Computed values

CdI2-type Br₂Fe (P3̄m1, no. 164), -1% uniaxial strain along [11-20] | LDA | average volume per atom: 22.5 Å³ per atom [experiment: unstrained Br2Fe (P-3m1): volume 25.63 Å³/atom (293 K, diffraction)]
wurtzite AsIn (P6₃mc, no. 186), +2% uniaxial strain along [1-100] | PET-OMAD-S (machine-learned potential) | minimum optical phonon frequency ω_min at the Γ point (imaginary modes negative): 38.87 cm⁻¹
Bi2RuAlO6 (P4/mmm) | SevenNet-0 (machine-learned potential) | elastic stiffness coefficient c44: 31.18 GPa
high cristobalite (O₂Si), +3.6% uniaxial strain along [001], other dimensions held | PET-OMat-S (machine-learned potential) | E_strain: 12.72 meV/atom | applied uniaxial stress (σ > 0 for tension): 6.473 GPa
AlSb (Cmcm, no. 63) | GGA-PBEsol | density of states within about 0.2 eV of the Fermi energy: 0.334 states/eV per atom | average vF: 8.496 10⁵ m/s | arithmetic mean of the Voigt and Reuss shear moduli: 28.56 GPa | Hill-averaged Young's modulus: 73.30 GPa | energy difference ΔE with respect to the wurtzite phase: 112.8 meV/atom [experiment: AlSb (F-43m): shear modulus 31.9 GPa; AlSb (zincblende, F-43m): Young's modulus 79.4 GPa (isotropic polycrystal average)]
Mg5ZnS6 (C2/m), -2% uniaxial strain along [100] | GGA-PBEsol (remark: doubtful) | mh* (harmonic average over directions): 0.511 m₀
CPTaW (P3m1, no. 156) | SCAN | density of states within about 0.2 eV of the Fermi energy: 0.880 states/eV per atom | average vF: 2.689 10⁵ m/s
CoFe (Pm3̄m, no. 221) | WC (remark: doubtful) | average vF: 3.534 10⁵ m/s
GeSiSn₂Te₈ (Pmmm, no. 47) | GGA-PBEsol | density of states within about 0.4 eV of the Fermi energy: 0.743 states/eV per atom
GeS₆SiSn (Cc, no. 9), -3% biaxial strain in the (001) plane | HSE06@PBE | theoretical Eg (direct): 2.858 eV
PdRhSnTi (F4̄3m, no. 216), at 15 GPa | GGA-PBEsol | density of states within about 0.2 eV of the Fermi energy: 0.825 states/eV per atom | average vF: 2.585 10⁵ m/s
HfGeSi2O8 (Immm), on the lattice of HfSnSi2O8 | r²SCAN | nearest-neighbor distance averaged over all atoms: 1.869 Å | avg. NN distance at the Ge site (6 neighbors): 1.962 Å